Simulation summary

2H-CuScO2 (P63/mmc); rigid-ion Morse (force field); volume: 13 Å³ per atom [observed: volume 12.78 Å³/atom (11 K, diffraction)]
Hg2SO4 (mercurous sulphate) (P2/c); MACE-MPA-0+D3(BJ) (machine-learned potential); volume: 17 Å³ per atom [observed: volume 16.61 Å³/atom (diffraction)]
Ga2SeS (P-6m2); PET-OMat-S+D3(BJ) (machine-learned potential); volume: 23 Å³ per atom
RhCo (R-3m); PET-OMat-S (machine-learned potential); volume: 13 Å³ per atom
Ce2PAs (R-3m); PBEsol; volume: 24 Å³ per atom
Tl2Al2P2SbAs (Pm); r2SCAN; volume: 26 Å³ per atom
Ga2Al3As5 (I-4m2); PBE; volume: 24 Å³ per atom
GaAlSb2 (P-4m2); PET-MAD-S 1.6 (machine-learned potential); volume: 29 Å³ per atom
RhAl3 (P4/mmm); MACE-MPA-0 (machine-learned potential); volume: 15 Å³ per atom
CdSiO3 (cadmium metasilicate) (C2/m); PBE; volume: 13 Å³ per atom [observed: CdSiO3 (P21/c): volume 12.62 Å³/atom (293 K, diffraction)]
Al5PAs3Sb (R3m); PET-OMat-S (machine-learned potential); volume: 24 Å³ per atom
TaMoO4 (P21/c); PBE; volume: 12 Å³ per atom
Ge2Si5C5 (Cm); PBEsol; volume: 16 Å³ per atom
Ca2ZrTiO6 (I4/m); LDA; volume: 12 Å³ per atom
PtAgCuZn (Pmm2); PBEsol; volume: 14 Å³ per atom
PtTe (R-3m); PET-MAD-S 1.6 (machine-learned potential); volume: 24 Å³ per atom [observed: volume 22.65 Å³/atom (diffraction)]
orthorhombic silver(I) sulfate (Fddd); PBEsol; volume: 13 Å³ per atom [observed: volume 13.40 Å³/atom (diffraction)]
Cu3Al (Pmmn); PET-MAD-S 1.6 (machine-learned potential); volume: 12 Å³ per atom
Al3GaN2P2 (Pm); MACE-MPA-0 (machine-learned potential); volume: 15 Å³ per atom
KCu3S2 (C2/m); PBEsol; volume: 17 Å³ per atom [observed: volume 18.23 Å³/atom (diffraction)]
Hf2ZrS6 (C2/m); PBE+D3(BJ); volume: 22 Å³ per atom
SbTaO4 (Pnna); MACE-MPA-0 (machine-learned potential); volume: 14 Å³ per atom [observed: volume 13.37 Å³/atom (diffraction)]
AgPb (Pm-3m); r2SCAN; volume: 24 Å³ per atom
NaScNCl (R3m); PET-MAD-S 1.6 (machine-learned potential); volume: 16 Å³ per atom
YIn2AlO6 (R3); PBEsol; volume: 12 Å³ per atom
ZnCdHg2I8 (I-42m); LDA; volume: 34 Å³ per atom
Ni2Cu5 (C2/m); MEAM (force field); volume: 12 Å³ per atom
In2AlAs3 (P3m1); PET-OMat-S (machine-learned potential); volume: 28 Å³ per atom
calcite-type scandium orthoborate; r2SCAN; volume: 10 Å³ per atom [observed: volume 9.93 Å³/atom (diffraction)]
GeSi5 (P3m1); PBEsol; volume: 21 Å³ per atom
β-gallium(II) selenide; LDA; volume: 24 Å³ per atom [observed: volume 24.13 Å³/atom (diffraction)]
chalcopyrite cadmium tin diarsenide (I-42d); r2SCAN; volume: 28 Å³ per atom